| formula | symmetry | case | functional | volume [Å³ per atom] | experiment |
|---|---|---|---|---|---|
| SnGeSi$_2$O$_8$ | Immm, No. 71 | at 3 GPa | PBEsol | 9.2 | - |
| Hf$_2$TiVN$_4$ | P4mm, No. 99 | - | PBEsol | 10.3 | - |
| AlNbC$_2$ | P6$_3$mc, No. 186 | - | PBEsol | 13.2 | - |
| klockmannite CuSe | P6$_3$/mmc, No. 194 | - | PET-OMAD-S (machine-learned potential) | 19.4 | volume = 19.31 Å³/atom (diffraction) |